[MVS] Sr2Y2CuAgSe6 (space group Amm2, No. 38): effective mass of electrons = 0.66 m0
[DFT-r2SCAN] KGaS2 (space group C2/c, No. 15): highest phonon frequency at q = 0 for the cell used in the calculation = 391.0 1/cm
[DFT-PBEsol] Li2PbSnCl6 (space group R3, No. 146): mh* (harmonic average over directions) = 3.436 m0, isotropic shear modulus μ (Hill approximation) = 8.47 GPa, Young's modulus E in the Hill approximation = 22.25 GPa, C11 = 35.72 GPa, C12 = 21.59 GPa
[DFT-PBEsol] BaMgAg (space group P4/nmm, No. 129): mean atomic volume = 30.2 Å³ per atom
[DFT-PBEsol] Ga3InS6 (space group R3, No. 146): Debye temperature derived from elastic moduli = 316.2 K
[PET-OMAD-S (machine-learned potential)] BC8 Si: mean atomic volume = 18.0 Å³ per atom [experimental value: volume 18.26 Å³/atom (diffraction)]
[DFT-HSE06] La2GaFeO6 (space group R-3) (remark: not the ground state): maximum atom-resolved spin moment = 4.151 μB
[PET-MAD-S 1.6 (machine-learned potential)] Sr2Sc (space group R-3m) (remark: without LO-TO splitting): top zone-centre optical mode = 152 1/cm
[MACE-MPA-0 (machine-learned potential)] TaIr5 (space group C2/m, No. 12): isotropic shear modulus μ (Hill approximation) = 196.0 GPa, Young's modulus E in the Hill approximation = 500.1 GPa, ν_VRH = 0.276, vL (polycrystal) = 5.472 km s⁻¹, polycrystalline shear wave velocity = 3.044 km s⁻¹, Debye temperature derived from elastic moduli = 409.7 K
[HSEsol] BaCaMgTe3 (space group Cmcm, No. 63): calculated Eg^dir = 2.300 eV
[mTASK] CsInS2 (space group R-3m, No. 166): effective mass of electrons = 0.46 m0
[r2SCAN+D3(BJ)-ATM] V5Al (space group Cmmm, No. 65): mean atomic volume = 13.4 Å³ per atom